[r²SCAN] B4Ni3PtTa4 in Pm: formation energy = -0.7 eV per atom
[r²SCAN] NaTiHg in Pbcm: volume = 22 Å³ per atom
[r2SCAN+rVV10] RuO4 in C2/c, no spin: volume = 14 Å³ per atom
[r2SCAN+U] Fe2Li3O6Sb in Cm: bulk modulus = 107 GPa
[HSE06+D3] 1T-MnTe2: largest atomic moment = 3.98 μB, magnetisation = 0.51 T, lead of parallel spins over the best other order = 87 meV per magnetic atom [measured: MnTe2 (cubic, Pa-3): ordered moment = 5 μB (for Mn, 4.2 K)]
[r2SCAN+DMFT at 600 K with a fixed double counting, paramagnetic] Ti3VRu8Ge3Si in Pm-3m, double counting: fixed, bands: r2scan, kelvin: 600: paramagnet's gap by DMFT = 0.0 eV, paramagnet's largest lasting local moment along one axis by DMFT = 1.05 μB, largest instantaneous local moment along one axis by DMFT = 1.98 μB
[HSE] Be2CuGaS4 in I-4: theoretical band gap = 3.4 eV
[r2SCAN+rVV10] Bi2Mn2Pd in I4/mmm: density = 9.77 g/cm³, energy above competing phases = 97 meV/atom, cohesive energy = 3.43 eV/atom, states at Fermi level = 0.43 per eV per atom
[r²SCAN] MoN4TiZn2 in Pc: formation energy = -0.6 eV per atom
[r²SCAN] Tc3Mn2C in P4132: bulk modulus = 231 GPa
[r²SCAN] W4Fe2Ge in P4/nmm: density = 14.98 g/cm³, energy above competing phases = 60 meV/atom, cohesive energy = 6.41 eV/atom, states at Fermi level = 0.47 per eV per atom
[r²SCAN] TbCoIn2 in Pmma (remark: 4f moments left out; the magnetic order is undecided): net magnetic moment = 0.0 μB per atom
[r²SCAN] BiGa3O6 in Cmc21: density = 6.57 g/cm³, energy above competing phases = 9 meV/atom, cohesive energy = 4.68 eV/atom
[r²SCAN] FeSe in P4/nmm: volume = 22 Å³ per atom [measured: volume = 19.66 Å³/atom (295 K, diffraction)]
[r2SCAN+rVV10] Pb3Se2Cl2 in C2/m: density = 6.62 g/cm³, energy above competing phases = 71 meV/atom, cohesive energy = 3.42 eV/atom
[r²SCAN] In3O6Y in Pcca: theoretical least direct gap = 2.16 eV
[r²SCAN] AgGaTe2 in I-42d: shear modulus = 18 GPa, Young's modulus = 47 GPa
[HSE] GeS3Sn in P21/m: theoretical least direct gap = 1.47 eV, theoretical band gap with spin-orbit coupling = 1.37 eV [measured: GeS3Sn (P21/c): band gap = 2.23 eV]
[constrained RPA (on r2SCAN's bands without spin)] KO3Tc in Pm-3m: Hund's coupling J in the frontier d bands by constrained RPA = 0.27 eV, ratio of the cost of moving an electron between two ions to its orbitals' spread by hopping = 0.50, ratio U/W of the frontier d bands by constrained RPA = 0.65, repulsion U in the frontier d bands by constrained RPA = 2.5 eV
[r²SCAN] Co3Ga2Mn3(100) slab in Pmmm: surface energy = 1.9 J/m²
[a learned potential] Mg3Na2Pb2 in Ibam, pair: Mg Na: cost of the cheapest exchange of two atoms by a learned potential, in cells that it relaxed and DFT didn't = 0.31 eV, height of the lowest other order in the smallest cells, or in any if it lies clearly below the crystal, by a learned potential, in cells that it relaxed and DFT didn't = 21 meV per atom
[r2SCAN+U+rVV10] CCoO6W in P21/c: volume = 10 Å³ per atom
[r2SCAN+U] F12Ni5Sn in I41md: theoretical band gap = 2.5 eV
[r²SCAN] B2BeO4 in Pna21: formation energy = -2.7 eV per atom
[r2SCAN+rVV10] ordered AlSb0.5As0.5 in R3m: density = 4.02 g/cm³, energy above competing phases = 44 meV/atom, cohesive energy = 3.71 eV/atom
[r²SCAN] GeSi2O2 in P1: density = 3.12 g/cm³, energy above competing phases = 58 meV/atom, cohesive energy = 5.53 eV/atom
[r2SCAN+rVV10] ordered KTe0.5Se1.5 in P21/c: theoretical least direct gap = 1.90 eV
[r2SCAN+rVV10] AlAs3V2 in I4/mmm: formation energy = -0.4 eV per atom
[Slack's formula on optB86b-vdW's elastic constants] Be2PdBr6 in C2/m: lattice thermal conductivity at 300 K by Slack's formula = 0.4 W/(m K)
[r²SCAN] As12CaFe4 in Im-3: density = 6.72 g/cm³, energy above competing phases = 3 meV/atom, cohesive energy = 3.50 eV/atom, states at Fermi level = 0.34 per eV per atom
[r²SCAN] TlSe-type InS2Tl: density = 6.09 g/cm³, cohesive energy = 3.28 eV/atom
[GGA-PBEsol] FeSi2Y(150) slab in Cmcm, non-spin-polarized: surface energy = 1.7 J/m²